Crystal & Symmetry & Case & measured & Functional & Result \\
\hline
chalcopyrite magnesium silicon diphosphide & - & - & volume = 20.65 Å³/atom (diffraction) & r2SCAN meta-GGA & average volume per atom 20.8 Å³/atom \\
monoclinic As2Se3 & P21/c & - & As2Se3 (phase not stated): smallest direct gap = 2.2 eV (single crystal, optical absorption and photoconduction) & HSE06 hybrid DFT & calculated direct band gap 2.32 eV \\
hexagonal V$_5$Ge$_3$B & P6$_3$/mcm, #193 & (11-22) slab & - & r2SCAN meta-GGA & work function φ 4.46 eV \\
orthorhombic MnFeB & Fmmm, #69 & - & - & revTPSS & largest local moment 1.86 μ_B; magnetic polarization J 1.32 T; magnitude of the spin polarisation P at the Fermi energy 22 %; energy by which FM order is favored over the best competing order 11 meV per magnetic atom \\
orthorhombic Nb$_8$WMo$_7$O$_{32}$ & Fmm2, #42 & - & - & r²SCAN+U & largest local moment 1.72 μ_B; magnetic polarization J 0.02 T; magnitude of the spin polarisation P at the Fermi energy 0.00 %; energy by which FM order is favored over the best competing order -56 meV per magnetic atom \\
orthorhombic Bi$_{31}$CrO$_{32}$Se$_{16}$ & Cmm2, #35 & (111) slab & - & r2SCAN meta-GGA & E$_{surf}$ 0.51 J m⁻² \\
monoclinic CaZn$_{15}$Si$_{16}$As$_{16}$P$_{16}$ & C2, #5 & - & - & r²SCANh & formation enthalpy -0.35 eV atom⁻¹ \\
hexagonal neodymium rhodium boride NdRh3B2 & No. 191 & face: (1 0 0) & - & r²SCAN+rVV10 & surface energy γ of the (100) face with its energetically favored termination 2.23 J m⁻²; work function Φ of the (100) surface (lowest-energy termination) 4.14 eV \\
SrLu2Se4 & Pnma & - & - & r2SCAN meta-GGA & bulk modulus B$_0$ 59 GPa \\
tetragonal RuAl$_3$ & P4$_2$/mnm, #136 & (110) slab & - & r²SCAN+rVV10 & E$_{surf}$ 1.99 J m⁻² \\
perovskite gadolinium scandium oxide & - & - & - & r2SCAN meta-GGA & equilibrium crystal shape (ECS) elongation 1.07; ECS flatness 1.03; weighted surface energy γ̄ (Wulff shape) 1.373 J m⁻²; formation energy ΔE$_f$ for a 5 nm crystallite -3.659 eV atom⁻¹; sphericity (Wulff construction) 0.91 \\
tetragonal CaZrPd$_2$ & P4/mmm, #123 & - & - & r2SCAN meta-GGA & equilibrium crystal shape (ECS) elongation 1; ECS flatness 1.16; relative area of the most exposed facet family in the Wulff construction 27 %; weighted surface energy γ̄ (Wulff shape) 1.128 J m⁻²; formation energy ΔE$_f$ for a 5 nm crystallite -0.503 eV atom⁻¹; sphericity (Wulff construction) 0.94 \\